{"compound": "TiTaMo₅", "space_group": "Fmm2, orthorhombic", "method": "MACE-MPA-0 (machine-learned potential)", "ΔE_f [eV atom⁻¹]": -0.06}
{"compound": "Pd₃S", "space_group": "Cmcm, orthorhombic", "system": "+1% biaxial strain in the (010) plane", "method": "DFT-PBEsol", "mean atomic volume [Å3/atom]": 15.3}
{"compound": "Nb₃Co₂Al₃", "space_group": "P6̄2m, hexagonal", "method": "optB88-vdW", "ΔE_f [eV atom⁻¹]": -0.29}
{"compound": "CeSF", "space_group": "P4/nmm, tetragonal", "method": "OFR2", "theoretical E_gap [eV]": 0.00, "measured": "band gap 2.08 eV (optical absorption edge)"}
{"compound": "Nb₂MoReSe₈", "space_group": "P3m1, trigonal", "system": "-3% biaxial strain in the (0001) plane", "method": "DFT-r2SCAN", "theoretical E_gap [eV]": 0.00}
{"compound": "B1 PuSb", "method": "DFT-PBEsol", "mean atomic volume [Å3/atom]": 28.9, "measured": "volume 30.39 Å³/atom (diffraction)"}
{"compound": "HgPb4SSe4", "space_group": "I4/m", "method": "vdW-DF-C09", "theoretical minimum direct band gap [eV]": 0.934}
{"compound": "In₂Ga₃P₄Sb", "space_group": "Cm, monoclinic", "system": "+2.4% uniaxial strain along [010], other dimensions held", "method": "DFT-HSE06", "theoretical minimum direct band gap [eV]": 1.389}
{"compound": "Rb₂CdPbTe₄", "space_group": "I4̄2m, tetragonal", "method": "DFT-r2SCAN", "mean atomic volume [Å3/atom]": 37.8}
{"compound": "SnC", "space_group": "Fm3̄m, cubic", "method": "WC", "remark": "doubtful: it includes the strain energy of another functional's geometry", "ΔE_f [eV atom⁻¹]": 1.23}
{"compound": "ZrSnS₄", "space_group": "P4̄m2, tetragonal", "method": "evGW@r2SCAN", "theoretical E_gap [eV]": 2.10}
{"compound": "Ca₃CdO₄", "space_group": "R3̄m, rhombohedral", "method": "DFT-PBEsol", "m_h* (harmonic average over directions) [m₀]": 0.804}
{"compound": "AcOH", "space_group": "R3̄m, rhombohedral", "method": "DFT-r2SCAN", "theoretical E_gap [eV]": 3.67}
{"compound": "Ru₅Ni₂Si₄", "space_group": "P3m1, trigonal", "method": "DFT-r2SCAN", "ΔE_f [eV atom⁻¹]": -0.32}
{"compound": "GdOH", "space_group": "R3̄m, rhombohedral", "system": "-1.5% biaxial strain in the (0001) plane", "method": "DFT-r2SCAN", "net magnetic moment μ [Bohr magnetons per atom]": 2.33}
{"compound": "PtAs", "space_group": "P6₃/mmc, hexagonal", "method": "DFT-HSE06", "remark": "without LO-TO splitting", "ω_max(Γ) [1/cm]": 183}
{"compound": "rutile NbO₂", "method": "SevenNet-0 (machine-learned potential)", "mean atomic volume [Å3/atom]": 12.2, "measured": "NbO2 (I41/a): volume 11.69 Å³/atom (diffraction)"}
{"compound": "ZrCdMg₂", "space_group": "P4/mmm, tetragonal", "method": "DFT (LDA)", "average DOS within approximately ±0.2 eV of the Fermi level [states/eV per atom]": 0.786, "mean Fermi velocity ⟨v_F⟩ [10⁵ m/s]": 3.711}
{"compound": "Pb7S3SeTe3", "space_group": "R3m", "method": "DFT-PBEsol", "remark": "doubtful: the gap is so narrow that the bands may be inverted", "m_h* (harmonic average over directions) [m₀]": 0.135}
{"compound": "CoPd2Ni5", "space_group": "Cmmm", "method": "DFT-r2SCAN", "average DOS within approximately ±0.2 eV of the Fermi level [states/eV per atom]": 1.074, "near-E_F spin polarization [%]": -74.69, "largest single-site spin moment (m_max) [μ_B]": 2.018}
{"compound": "CN", "space_group": "Pnnm, orthorhombic", "method": "GLLB-SC", "theoretical minimum direct band gap [eV]": 6.163}
{"compound": "CoNi2Zn", "space_group": "P4/mmm", "method": "PET-OMat-S (machine-learned potential)", "Voigt–Reuss–Hill shear modulus [GPa]": 55.59, "VRH-averaged elastic modulus E [GPa]": 150.1, "elastic stiffness c11 [GPa]": 193.7, "elastic stiffness c12 [GPa]": 152.1, "elastic stiffness c13 [GPa]": 148.4, "elastic stiffness c33 [GPa]": 213.5}
{"compound": "PbMgSSe", "space_group": "P2/m, monoclinic", "method": "DFT-r2SCAN", "density [g/cc]": 5.878, "average distance from each atom to its closest neighbor [Å]": 2.871, "unit-cell parameter a [Å]": 7.079, "lattice parameter b [Å]": 4.092, "c [Å]": 7.082, "β (conventional cell) [°]": 109.4}
{"compound": "ordered W₀.₇₅Mo₀.₂₅S₂", "space_group": "Imm2, orthorhombic", "system": "-3% biaxial strain in the (010) plane, other dimensions held", "method": "GFN1-xTB (tight binding)", "remark": "doubtful: it relaxed to a cell whose proportions differ from the given one's by over 8%", "m_h* (harmonic average over directions) [m₀]": 0.961, "strain energy [meV per atom]": 23.49, "mean biaxial stress (tension positive) [GPa]": -7.789}
{"compound": "Ba₃Sr₃Pb₂SbGe₃", "space_group": "C2, monoclinic", "system": "+1% biaxial strain in the (010) plane", "method": "DFT-HSE06", "average DOS within approximately ±0.4 eV of the Fermi level [states/eV per atom]": 0.434}
{"compound": "Ca₂Cu₃AlPb₄", "space_group": "P4̄m2, tetragonal", "method": "LAK", "remark": "doubtful: it includes the strain energy of another functional's geometry", "ΔE_f [eV atom⁻¹]": 0.01}
{"compound": "Y₃RhAgPdGa₃", "space_group": "P6̄, hexagonal", "system": "-1.5% uniaxial strain along [11-20]", "method": "DFT-PBEsol", "mean atomic volume [Å3/atom]": 19.2}
{"compound": "RbNaRhF₆", "space_group": "P312, trigonal", "method": "SevenNet-0 (machine-learned potential)", "lowest zone-centre optic mode frequency (negative when imaginary) [1/cm]": 44.20}
{"compound": "ordered BeS₀.₅Te₀.₅", "space_group": "I4̄2d, tetragonal", "method": "TASK", "remark": "doubtful", "average electron effective mass [m₀]": 0.34}
{"compound": "YWAs₃", "space_group": "P2₁/m, monoclinic", "method": "SCAN+rVV10", "mean atomic volume [Å3/atom]": 29.6}
{"compound": "C₄H₃OsO₄P", "space_group": "Cc, monoclinic", "method": "SevenNet-l3i5+D3(BJ) (machine-learned potential)", "remark": "doubtful: it relaxed to a cell whose proportions differ from the given one's by over 8%", "mean atomic volume [Å3/atom]": 14.7}
{"compound": "RuFe₂ZnC", "space_group": "P4/mmm, tetragonal", "system": "+1.2% uniaxial strain along [001]", "method": "PBEsol+SOC", "average DOS within approximately ±0.2 eV of the Fermi level [states/eV per atom]": 0.672, "largest single-site spin moment (m_max) [μ_B]": 1.877, "maximum on-site orbital magnetic moment (absolute value) [μ_B]": 0.059}